DFT results

When neutral antisite Ag on the Zn sublattice in LaAg8Zn4 in C2/m (calculated in a cell of 26 atoms) is calculated with r2SCAN+D3(BJ)+SOC, the electronic DOS in a window of about ±0.4 eV centered on the Fermi energy is 0.385 states/eV per atom.
We ran r2SCAN meta-GGA on the (10-11) facet of MgHfO3 (magnesium hafnate) in R-3 (slab thickness = 13.1 Å) and found that its calculated band gap is 4.31 eV.
We ran HSE06 hybrid DFT on Ag3Al7 in C2/m and found that its electronic DOS in a window of about ±0.2 eV centered on the Fermi energy is 0.266 states/eV per atom.
We ran vdW-DF3-opt1 on BaGeOsO6(11-20) surface in P312 (slab thickness = 10.3 Å) and found that its electron affinity χ is 5.01 eV.
We ran HSE06 hybrid DFT on InAlSe2(1 0 0) surface in I4/mcm (slab thickness = 4.1 Å) (remark: doubtful) and found that its calculated band gap is 0.38 eV.
We ran r2SCAN meta-GGA on CsRbBr2F2 in Cmcm (remark: doubtful) and found that its hole effective mass mh* harmonically averaged over directions is 2.554 mₑ.
When Si3GeO8 in P-4 is calculated with DFT (PBEsol), the atomic volume is 15.3 A^3/atom.
We ran LDA+U on an Os-on-Fe substitution in K3NaFe2O8 in P-3m1 (1 of 4 replaced) and found that its total spin moment ms of the cell is 8 μ_B and its maximum spin magnetic moment on a single atom is 1.705 μ_B.
We ran PBEsol+D3(BJ) on eta2-AlCu and found that its electronic DOS in a window of about ±0.4 eV centered on the Fermi energy is 0.208 states/eV per atom.
We ran r2SCANh on a Te-on-Br substitution (next to 2 Ca) in Rb2CaBr4 in C2/m (1 of 20 replaced) and found that its calculated largest eigenvalue gap in the neighborhood of the Fermi level is 2.708 eV, its calculated energy of the lowest unoccupied state relative to the highest occupied state is 1.785 eV, its total spin moment ms of the cell is 1 μ_B and its maximum spin magnetic moment on a single atom is 0.581 μ_B.
When Sc2InAl5N8 in Pm is calculated with DFT (PBEsol), the calculated largest eigenvalue gap in the neighborhood of the Fermi level is 2.862 eV and the calculated energy of the lowest unoccupied state relative to the highest occupied state is 2.862 eV.
When a Cu-on-Sn substitution in Mg3SnSe4 in I-42m (1 of 5 replaced) is calculated with DFT (PBEsol), the ΔE_sub is -0.02 eV.
When Ca3Sn2PbHg3O6Cl6 in Cm is calculated with DFT (PBEsol), the transverse acoustic velocity vT in polycrystalline form is 1.746 km/s and the Debye characteristic temperature from elastic data is 214.9 K.
When Fe5WSi4(1 1 0) surface in P4/mmm (slab thickness = 3.8 Å) is calculated with DFT (PBEsol), the workfunction is 4.79 eV.
When a Ti-on-Mg substitution in Mg2PN3 in Cmc2_1 (1 of 12 replaced) is calculated with HSE06 hybrid DFT, the lattice parameter a is 9.745 angstrom, the b lattice parameter is 5.664 angstrom, the cell length c is 4.701 angstrom, the average of the 4 shortest interatomic distances from the doping site is 2.164 angstrom and the lattice volume change on a per-atom basis is 0.614 %.
We ran HSE06 hybrid DFT on WCr(1 1 0) surface in Pm-3m (slab thickness = 6.4 Å) and found that its calculated band gap is 0.00 eV.
We ran BLYP+D3(BJ) on a neutral Ga-site vacancy (next to 2 P and 2 Sb) in Ga2Al2P3Sb in Amm2 (32-atom cell, μi = μi(pure element)) (remark: doubtful: it includes the strain energy of another functional's geometry) and found that its formation enthalpy is 1.87 eV.
When Pb2SiGeO6 in Fm-3m is calculated with HSE06 hybrid DFT, the calculated band gap is 1.66 eV.
We ran HLE17 on an As-on-Mg substitution in CaIrO3-type magnesium metasilicate (1 of 6 replaced) and found that its total spin moment ms of the cell is 0.999 μ_B and its maximum spin magnetic moment on a single atom is 0.397 μ_B.
When BaRhIrSn2(1 0 0) surface in P4/nmm (slab thickness = 9.2 Å) is calculated with vdW-DF-cx (remark: doubtful: it includes the strain energy of another functional's geometry), the γ_surf is 1.19 J m-2.
When neutral antisite Rb on the K sublattice in Rb2KAg3Sb2 in R-3m (32-atom cell, μi = μi(pure element)) is calculated with PET-OMat-S (machine-learned potential), the formation enthalpy is -0.08 eV.
When the (001) surface of Gd2S3 in Pnma (22.6 Å film) is calculated with DFT (PBEsol), the net spin moment is 2.80 μB/atom.
When a sheet of Hf3TiBi4 in Pmmn (2 layers) is calculated with rVV10 (remark: doubtful), the electronic DOS in a window of about ±0.2 eV centered on the Fermi energy is 0.670 states/eV per atom.
We ran HSE06 hybrid DFT on P substituting for Te in MoCu3Te4 in P-43m (1 in 16) and found that its ΔE_sub is -0.46 eV.
We ran HSE06 hybrid DFT on the (110) surface of half-Heusler ZrNiGe in F-43m (6.2 Å film) and found that its calculated band gap is 0.00 eV.
When the (1 0 1) facet of Ag2HgI4 (silver tetraiodomercurate) in I-42m (slab thickness = 5.7 Å) is calculated with DFT-LDA, the calculated lowest direct band-gap energy E_dir is 1.995 eV. When Ag2HgI4 (I-4) is measured, the band gap is 2.45 eV (nanostructure, diffuse reflectance).
We ran DFT (PBEsol) on Sr4SnPbS6 in C2 and found that its atomic volume is 26.2 A^3/atom.
We ran rSCAN on TiV4W in F-43m and found that its electronic DOS in a window of about ±0.4 eV centered on the Fermi energy is 1.382 states/eV per atom.
When FeCo5(0 1 0) surface in Cmmm (slab thickness = 15.8 Å) is calculated with r2SCAN meta-GGA (remark: doubtful), the spin polarization near the Fermi level is -57.28 %.
We ran r2SCAN meta-GGA on Cu2SiTe3(0 1 0) surface in Fdd2 (slab thickness = 6.2 Å) and found that its workfunction is 5.12 eV.
We ran r2SCAN meta-GGA on a neutral Ca-on-Al antisite in CaCuZnAl in R3m (32-atom cell) and found that its electronic DOS in a window of about ±0.4 eV centered on the Fermi energy is 0.404 states/eV per atom.
We ran DFT (PBEsol) on an As-on-S substitution in Zn4SSe3 in P-43m (1 of 4 replaced) and found that its calculated largest eigenvalue gap in the neighborhood of the Fermi level is 1.219 eV and its calculated energy of the lowest unoccupied state relative to the highest occupied state is 0.000 eV.